Crystal; Space group; Case; Functional; Remark; Volume [Å³ per atom]; experimental value
MnCuZn6; P4/mmm; ε_biax = +1% in the (001) plane; r²SCAN; -; 13.6; -
ZrAgNi4; F-43m; -; MACE-MPA-0 (machine-learned potential); -; 13.6; -
B2 RhAl; Pm-3m; -2% biaxial strain in the (110) plane; r2SCAN-L; -; 13.0; -
NaCl-type tin(II) selenide; -; -; r²SCAN; doubtful: the cell's symmetry or starting geometry may have kept it from a lower structure; 27.2; volume = 27.27 Å³/atom (diffraction)
Sn2Si3C4Ge; I-4m2; -; MACE-MPA-0 (machine-learned potential); -; 14.8; -
zinc-blende aluminium arsenide; F-43m; pressurized to 4.5 GPa; GGA-PBEsol; -; 21.7; AlAs (F-43m) at ambient pressure: volume = 22.67 Å³/atom (diffraction)
TlBiF4; P4/mmm; -; SevenNet-l3i5 (machine-learned potential); -; 18.3; -
CsKH2S2; Pm; ε_biax = +1% in the (100) plane; r2SCAN+SOC; -; 28.0; -
ScZrRu2; I4/mmm; -; vdW-DF2; -; 18.0; -
SbPO2F6; P-1; -; r2SCAN+rVV10; -; 13.6; -
SnGe5C2; Cmm2; pressurized to 8 GPa; HSE; doubtful: the cell's symmetry or starting geometry may have kept it from a lower structure; 16.6; -
NbRh2Zn; Fm-3m; -; GGA-PBEsol; -; 14.4; -
Hf2CuRh; P4/mmm; -; GGA-PBEsol; -; 16.6; -
Ba2AgCuAs2; P-6m2; -; HSE; -; 26.8; -
HgAlSI; P3m1; -; HSE06+D3; -; 30.6; -
magnesium dihydride (MgH2); Pnma; -; GGA-PBEsol; -; 8.1; MgH2 (P42/mnm): volume = 10.27 Å³/atom (diffraction)
HgZn3Se3Te; P3m1; -; DFT-LDA; -; 24.2; -
Ca2PtAuN; P4/mmm; -; GGA-PBEsol; -; 18.7; -
Ca3W2As6; I4/mmm; -; HSE; -; 24.6; -
Mn2GaC MAX phase; -; -; DFT-LDA; -; 10.3; -
Ga2TeS; P63mc; -; DFT-LDA; -; 24.7; -
SnGeSi; Imm2; -; GGA-PBEsol; -; 19.9; -
Ti2ZnGa; P4/mmm; -; DFT-LDA; -; 14.5; -
ScInGa2N4; P3m1; pressurized to 4.5 GPa; GGA-PBEsol; -; 12.8; -
Sc2IrCu; Fm-3m; -; LAK; -; 17.4; -
alpha-arsenic(III) telluride; C2/m; -; r2SCAN+D3(BJ); -; 29.1; volume = 28.25 Å³/atom (diffraction)
Mg2OS; Pmmn; -; r²SCAN; -; 13.9; -
Y5AlN6; Cmmm; -; r²SCAN; -; 13.9; -
Pt2LiB; P-3m1; -; mBEEF; -; 13.0; -
KSeBiS; Cm; -; SG4; -; 31.1; -
V4InSiC2; P-6m2; -; MACE-MPA-0 (machine-learned potential); -; 12.4; -
4H hexagonal metallic silver; -; ε_biax = +1% in the (0001) plane; PET-OMAD-S (machine-learned potential); -; 16.8; unstrained Ag (P63/mmc): volume = 18.04 Å³/atom (diffraction)